DFT results

formula & space group & case & lab value & method & remark & result \\
\hline
hexagonal BiK$_2$Na & P6$_3$/mmc, no. 194 & -1% biaxial strain in the (0001) plane & - & MACE-MPA-0 (machine-learned potential) & - & average volume per atom 40 Å^3/atom \\
tetragonal BrI$_4$Na$_5$ & I4/mmm, no. 139 & - & - & HSE06 & - & calculated minimum vertical band gap 4.690 eV \\
cubic AgGaHfPd & F$\bar{4}$3m, no. 216 & - & - & PBEsol & - & DOS within ~0.2 eV of E$_F$ 0.362 states/eV per atom; average Fermi velocity 5.514 10⁵ m/s; C$_{11}$ 148.9 GPa; C$_{12}$ 154.4 GPa; C$_{44}$ 52.14 GPa \\
tetragonal Nb$_3$Ta$_4$V & P4/mmm, no. 123 & - & - & HSE06 & - & calculated band gap 0.0 eV \\
Lu2Zr2Se7 & Fd-3m & - & - & SevenNet-l3i5 (machine-learned potential) & - & min. optical phonon freq. at Γ (imag. as negative) -40.18 1/cm \\
Li2HgBr4 & I-42m & at 1.5 GPa & - & M06 & - & calculated band gap 4.2 eV \\
monoclinic BaPb$_2$SnTe$_4$ & P2/m, no. 10 & - & - & SevenNet-l3i5 (machine-learned potential) & without LO-TO splitting & highest optical phonon frequency at Γ 105 1/cm \\
orthorhombic C$_6$GeSi$_5$ & C222, no. 21 & - & - & PET-OMAD-S (machine-learned potential) & - & average volume per atom 11 Å^3/atom \\
tetragonal AlInP$_2$ & P$\bar{4}$m2, no. 115 & +3% biaxial strain in the (001) plane, other dimensions held & - & WC & - & strain energy per atom 20.60 meV/atom; mean in-plane stress (negative in compression) 4.450 GPa \\
monoclinic Au$_2$MgO$_4$Si & C2/m, no. 12 & - & - & PBEsol & - & min. optical phonon freq. at Γ (imag. as negative) 74.83 1/cm \\
orthorhombic BaMgSSe & Pmm2, no. 25 & - & - & PET-MAD-S 1.6 (machine-learned potential) & - & maximum phonon frequency at Γ (simulation cell) 328.3 1/cm; mixing enthalpy with respect to Pmmn BaMgS$_2$ and Pmmn BaMgSe$_2$ 15.88 meV/atom \\
hexagonal AlKO$_2$ & P6$_3$/mmc, no. 194 & - & AlKO2 (Pbca): formation enthalpy -1141 kJ/mol (298 K) & LDA & - & formation energy from the elements -2.7 eV/atom \\
cubic InOSr$_3$ & Pm$\bar{3}$m, no. 221 & - & - & HSE06 & - & calculated band gap 0.0 eV \\
triclinic AlGa$_3$Te$_6$ & P1, no. 1 & - & - & SevenNet-0 (machine-learned potential) & - & maximum phonon frequency at Γ (simulation cell) 296.6 1/cm; mixing enthalpy with respect to Imm2 Al$_2$Te$_3$ and Imm2 Ga$_2$Te$_3$ -2.925 meV/atom \\
infinite-layer LaNiO$_2$ & - & -3% biaxial strain in the (100) plane, other dimensions held & - & LDA (VWN) & - & net magnetization 0.0 μB/atom \\
orthorhombic Br$_3$Cs$_4$Cu & Cmmm, no. 65 & - & - & vdW-DF2 & - & formation energy from the elements -1.6 eV/atom \\
YRu2Si2 & Fmmm & - & - & PBEsol+DMFT & - & largest long-lived d-shell local moment in the paramagnetic state 0.064 μB; maximum short-time (τ = 0) d-shell moment 1.422 μB; quasiparticle mass renormalization 1.074 \\
BaAgBi & P63/mmc & - & a = 4.953, c = 9.146 Å & r2SCAN & - & density ρ 7.503 g/cm³; mean nearest-neighbour distance 3.154 Å; lattice parameter a 4.983 Å; c 9.347 Å; ⟨d⟩ from the Ba site to its 14 NNs 3.845 Å \\
monoclinic Au$_2$CdS$_3$SiTe & Cm, no. 8 & - & - & PBEsol & - & formation energy from the elements -0.2 eV/atom \\
Ga2AlPTe3 & Cm & - & - & LDA & - & calculated band gap 0.0 eV \\
trigonal C$_3$Hf$_3$Ti$_2$W & P3m1, no. 156 & - & - & PBEsol & - & intrinsic resistivity at 300 K 58 μΩ-cm \\
BaCaCd2Ag2 & P-3m1 & - & - & LDA & - & DOS within ~0.2 eV of E$_F$ 0.627 states/eV per atom \\
tetragonal GeSi$_3$ & I$\bar{4}$2d, no. 122 & - & - & MACE-MPA-0 (machine-learned potential) & - & formation energy from the elements 0.0 eV/atom \\
tetragonal Cu$_2$S$_4$SnZn & I$\bar{4}$, no. 82 & - & highest zone-centre phonon 352 cm⁻¹ (single crystal, polarised Raman scattering) & PBEsol & without LO-TO splitting & highest optical phonon frequency at Γ 339 1/cm \\